Calculated properties

ThCo2Sn2 (space group P4/nmm), (100) surface by r2SCAN → surface energy per unit area 1.2 J/m²
ZnGdGe (space group #194) by r2SCAN → largest atomic magnetic moment 7.12 μB, magnetisation μ_0M 0.00 T, magnitude of the spin polarisation P at the Fermi energy 0.00 %, E(lowest non-FM order) − E(FM) -8 meV per magnetic atom
Ga4SnS7 (space group Pmn21) by r2SCAN → theoretical density 3.58 g/cm3, signed distance to the hull of all other phases (positive above) 47 meV/atom, atomisation energy per atom 3.67 eV/atom [observed: Ga4SnS7 (monoclinic, Pc): density = 3.757 g/cm³ (calculated from X-ray cell)]
Sr₂SF₂ (space group #164) by diffusion Monte Carlo on cohesion (with LDA's fixed nodes, against r²SCAN) → DMC correction to E_coh 0.02 eV/atom
Sr₂BN₂F (space group #62) by r2SCAN → net spin moment 0.0 μ_B/atom
Co₅Mg₂B₄ (space group #69) by r²SCAN+DMFT at 600 K with a fixed double counting, paramagnetic → E_g (DMFT, paramagnetic) 0.0 eV
PuBaO₃ (space group #62) by r2SCAN → average volume per atom 17 Å³ per atom [observed: volume = 16.84 Å³/atom (diffraction)]
Nb5H4 (space group I4/m) by r2SCAN → incompressibility 190 GPa
BeHgS₂ (space group #122) by r2SCAN → average volume per atom 19 Å³ per atom
CsFeF3 (space group C2/c) by r²SCAN+U → net spin moment 0.3 μ_B/atom [observed: CsFeF3 (6H, P63/mmc): saturation moment per atom = 0.28 μB]
LiAlO2 (space group I-42d) by HSE06 → calculated band gap 7.0 eV
Ba₄N₂HBr (space group #166) by HSE06 → calculated minimum direct band gap 2.05 eV